First-principles data

rhombohedral SrAl₂SnO₆ (space group R32) by DFT (PBEsol) (remark: doubtful: it includes the strain energy of another functional's geometry) -> ΔH_f -2.49 eV/atom
trigonal CoNiSe₂ (space group P-3m1), biaxially strained by -1% in the (0001) plane by DFT (PBE) -> average DOS within approximately ±0.2 eV of the Fermi level 0.944 states/eV per atom, mean Fermi velocity ⟨v_F⟩ 2.986 10⁵ m/s, ΔE vs. the undeformed cell 1.836 meV/atom, average of the two in-plane principal stresses (tension taken as positive) -1.816 GPa
rhombohedral Bi₃Sb₂Te₅ (space group R-3m), P = 6 GPa by DFT (PBE) (remark: doubtful: it relaxed to a cell whose proportions differ from the given one's by over 8%) -> volume 30.0 A^3/atom
wurtzite ZnO by SCAN -> volume 11.8 A^3/atom; vs measured: volume = 11.90 Å³/atom (298 K, diffraction)
hexagonal Ge2Sb2Te5 (space group P-3m1), +2% uniaxial strain along [11-20] by DFT-LDA -> volume 28.3 A^3/atom
GeSn3S5Se3 (space group Pm) by MACE-MPA-0+D3(BJ) (machine-learned potential) -> volume 22.7 A^3/atom
hexagonal Co₂Cu₃Al₃ (space group P-6m2) by SevenNet-l3i5 (machine-learned potential) -> G_H 43.71 GPa, modulus of elasticity (Hill average) 117.7 GPa, C11 204.9 GPa, C12 131.0 GPa, C13 61.62 GPa, C33 233.4 GPa
monoclinic ordered Ga₀.₄Al₀.₆P₀.₄As₀.₆ (space group Cm), biaxially strained by +3.6% in the (001) plane by DFT (PBE) -> computed bandgap 1.08 eV
cubic Ni (space group Fd-3m) by PET-OMat-S (machine-learned potential) -> bulk modulus B 183 GPa; vs measured: Ni (fcc, Fm-3m): bulk modulus = 180 GPa
trigonal TiCoNi₂Al₂ (space group P3m1), biaxially strained by +3% in the (0001) plane by DFT (PBEsol) -> average DOS within approximately ±0.2 eV of the Fermi level 0.829 states/eV per atom, ΔE vs. the undeformed cell 25.28 meV/atom, average of the two in-plane principal stresses (tension taken as positive) 10.58 GPa
trigonal ordered In₀.₅Al₀.₅N (space group P3m1) by GW (G0W0 from PBE) -> computed bandgap 1.68 eV; vs measured: In0.5Al0.5N (alloy, wurtzite, P63mc): optical gap = 2.56 eV (film, sputtered on sapphire, degenerate n-type 10^20-10^21 cm-3, Burstein-Moss shifted)
Ge3Hf3N8 (space group P-6), -2% biaxial strain in the (0001) plane by PET-OMat-S+D3(BJ) (machine-learned potential) -> volume 14.3 A^3/atom